Simulation summary

Q: What does HSE06+D3(BJ) give for a C-on-N substitution (C_N) in ThNAt (P4/nmm) (1 in 8)?
A: The computed largest E_g near the Fermi energy is 2.515 eV, the computed occupied-unoccupied gap is 0.000 eV, the total magnetization of the cell is 1 μB and the maximum local spin moment is 0.493 μB.

Task: estimate the DFT-HSE06 result for monoclinic NaOH.
Answer: computed largest E_g near the Fermi energy 4.792 eV and computed occupied-unoccupied gap 4.792 eV

Task: estimate the r2SCAN+SOC result for Pb substituting for Ge in Sc2GeTe4 (C2/m) (1 in 5).
Answer: computed largest E_g near the Fermi energy 0.359 eV and computed occupied-unoccupied gap 0.359 eV

Task: estimate the DFT-HSE06 result for InGa6P7 (P1).
Answer: computed largest E_g near the Fermi energy 2.300 eV and computed occupied-unoccupied gap 2.300 eV

In experiments on undoped Ni2Mo3O8 (polar hexagonal A2Mo3O8 (kamiokite type), P63mc), the band gap is 1.7 eV (single crystal, optical transmittance).
Task: estimate the PBE0-1/3 result for a Sb-on-Mo substitution (Sb_Mo) in Ni2Mo3O8 (P6_3mc) (1 in 6).
Answer: computed largest E_g near the Fermi energy 2.577 eV, computed occupied-unoccupied gap 2.577 eV, total magnetization of the cell 7 μB and maximum local spin moment 1.803 μB

Q: What does DFT-HSE06 give for CuCrGeS4 (C2/m)?
A: The computed largest E_g near the Fermi energy is 0.753 eV, the computed occupied-unoccupied gap is 0.753 eV and the maximum local spin moment is 2.873 μB.

Task: estimate the DFT-r2SCAN result for a neutral In-on-Zn antisite in ZnInNO (Pca21) (32-atom cell).
Answer: computed largest E_g near the Fermi energy 0.357 eV and computed occupied-unoccupied gap 0.000 eV

Task: estimate the HISS result for Sr2HgO2Br2 (C2/m).
Answer: computed largest E_g near the Fermi energy 5.165 eV and computed occupied-unoccupied gap 5.165 eV

Q: What does PBEsol+D3(BJ) give for a Si-on-Ga substitution (Si_Ga) (site 6 of 7) in Ga7P6As (R3m) (1 in 21)?
A: The computed largest E_g near the Fermi energy is 1.000 eV and the computed occupied-unoccupied gap is 0.000 eV.

In experiments on ZnS (F-43m), the band gap is 3.54 eV (sphalerite, 298 K).
Task: estimate the DD-PBE0 result for zinc-blende ZnS.
Answer: computed largest E_g near the Fermi energy 3.396 eV and computed occupied-unoccupied gap 3.396 eV

Q: What does DFT-HSE06 give for a neutral vacant Se site (Va_Se) (site 3 of 3) in Pb8Se5Te3 (R-3m) (48-atom cell)?
A: The computed largest E_g near the Fermi energy is 0.469 eV and the computed occupied-unoccupied gap is 0.427 eV.

Task: estimate the r2SCAN50 result for Pb2STe (P-1).
Answer: computed largest E_g near the Fermi energy 2.781 eV and computed occupied-unoccupied gap 2.781 eV